Simulation summary

AgMo$_{3}$ (Pm-3m); TPSS (remark: without LO-TO splitting); maximum zone-center phonon frequency (no LO-TO splitting) 243 cm⁻¹
NbSiAs (P4/nmm), at 6 GPa; PBEsol; a-axis length 3.435 Å; length of lattice vector c 7.794 Å; ρ$_{calc}$ 7.075 g cm⁻³; mean distance to the closest neighbouring atom 2.567 Å; shortest Nb nearest-neighbour distance 2.626 Å; distance from niobium to the furthest atom in its first coordination sphere 2.770 Å [observed: NbSiAs (P4/nmm) at ambient pressure: a = 3.491, c = 7.899 Å]
Ta2AsP (P-6m2); PBEsol (remark: doubtful); basal-plane resistivity due to electron-phonon scattering at 300 K 31.22 μΩ cm; phonon-limited resistivity along the c axis at 300 K 12.26 μΩ cm; electron-phonon coupling constant λ 0.068; mean free path l$_{e}$ of conduction electrons at 300 K 28.12 nm
Mo$_{2}$Zr Laves phase; r2SCAN; electron-phonon coupling constant λ 0.293; mean free path l$_{e}$ of conduction electrons at 300 K 9.793 nm
hcp Hf, +3% shear strain between [0001] and [11-20]; PBEsol; mean distance to the closest neighbouring atom 3.058 Å; shortest Hf nearest-neighbour distance 3.058 Å; distance from hafnium to the furthest atom in its first coordination sphere 3.160 Å
NaSn (P4/mmm); PBEsol; ρ$_{calc}$ 4.659 g cm⁻³; mean distance to the closest neighbouring atom 3.185 Å; a-axis length 3.185 Å; length of lattice vector c 4.978 Å; average Sn-site bond length (12 nearest neighbors) 3.300 Å
B2 AgMg; PBEsol; density of states N(E) averaged over approximately E$_{F}$ ± 0.2 eV 0.277 states/eV per atom; ⟨v$_{F}$⟩ 12.69 10⁵ m/s; Hill shear modulus 31.93 GPa; VRH-averaged elastic modulus E 83.57 GPa; C11 90.94 GPa; C12 63.77 GPa [observed: C11 = 85.35 GPa (beta', single crystal, 200 K), C12 = 57.65 GPa (beta', single crystal, 200 K)]
AsB$_{2}$Sb (R3m), +1.5% uniaxial strain along [0001]; MACE-MPA-0 (machine-learned potential); volume 16 Å^3/atom
AsKZn (P6$_{3}$/mmc), +0.5% uniaxial strain along [0001]; PBEsol; strain energy per atom 0.042 meV per atom; axial stress under uniaxial loading (tensile positive) 0.203 GPa
fcc Ir (Fm-3m); r2SCAN; intrinsic resistivity at 300 K 5 μΩ cm [observed: resistivity = 4.7 μΩ cm (fcc, 298 K)]
BN (F-43m), -4.5% biaxial strain in the (001) plane, other dimensions held; PBE+D3(BJ); strain energy per atom 79.98 meV per atom; average in-plane stress (tensile positive) -52.62 GPa
Al$_{2}$AsGaSb$_{2}$ (Cm); r2SCAN; effective mass of electrons 0.20 m_0